PBE+U gives hexagonal Zn$_{2}$Mo$_{3}$O$_{8}$ [#186] a calculated E$_{g}$ (direct) of 2.48 eV. When it is measured, the smallest direct gap is 1.9 eV (single crystal, photoelectrochemical photocurrent spectrum).